First-principles data

We ran PET-OMAD-S (machine-learned potential) on Cd substituting for In in TlInP2 (Cm) (under -2% of biaxial strain in the (11-20) plane ({110} on the underlying cubic axes), 1 in 9) and found that its energy of substitution is 0.69 eV.
We ran MACE-MPA-0 (machine-learned potential) on HfZr2NbN4 (hafnium zirconium niobium nitride) (P-6m2, #187) (remark: without LO-TO splitting) and found that its ω_max(Γ) is 616 cm^-1.
When hcp elemental magnesium (P63/mmc, #194) is calculated with DFT-r2SCAN, the mean atomic volume is 22.6 Å^3/atom. In the lab, it shows a volume of 23.79 Å³/atom (diffraction).
We ran DFT-PBE on a tungsten dopant on a tantalum site in TaNbRu2 intermetallic (P4/mmm, #123) (1 out of 8) and found that its cell parameter a is 3.049 Å, its length of lattice vector c is 6.896 Å, its ⟨dNN⟩ (dopant site, 8-fold coordination) is 2.667 Å and its relative change in mean atomic volume is -0.287 %.
We ran r2SCAN+D3(BJ) on InGaAlAsSb2 (C222) (remark: doubtful: it includes the strain energy of another functional's geometry) and found that its ΔE_mix vs. F222 In2AlAsSb2 and F222 Ga2AlAsSb2 is 10.68 meV atom⁻¹.
When the (110) face of cubic potassium tetrahydridoborate (F-43m, #216) (9.5 Å slab) is calculated with RPBE+D3, the surface formation energy is 0.28 J/m².
When a neutral Se vacancy in Hf2S3Se (P3m1) (24-atom cell, from the pure elements) is calculated with PET-OMat-S+D3(BJ) (machine-learned potential), the E_f is 3.39 eV.
We ran DFT-PBEsol on a calcium dopant on a strontium site in SrAl4 intermetallic (I4/mmm, #139) (1 out of 5) (remark: doubtful: it includes the strain energy of another functional's geometry) and found that its energy of substitution is 0.33 eV.
We ran PET-MAD-S 1.6 (machine-learned potential) on the neutral hafnium vacancy (next to 3 Se and 3 Te) in Hf2 S1 Se2 Te1 (P3m1, #156) (24-site supercell, all Δμ = 0 relative to the elemental phases) (remark: doubtful: it includes the strain energy of another functional's geometry) and found that its E_f is 5.18 eV.
When LaCu2Pt3 (Cmmm) is calculated with PET-OMat-S (machine-learned potential), the mean atomic volume is 17.7 Å^3/atom.
When the (11-20) face of WC-type molybdenum mononitride (P-6m2, #187) (4.3 Å slab) is calculated with DFT-PBEsol, the mean nearest-neighbour distance is 2.073 Å, the geometric slab thickness excluding atomic radii is 2.682 Å and the minimum interatomic distance is 2.045 Å.
We ran PBE+D3(BJ) on a sheet of Ag1 As1 Bi1 Cl1 (R3m, #160) (2L) (remark: doubtful) and found that its work function φ is 3.74 eV.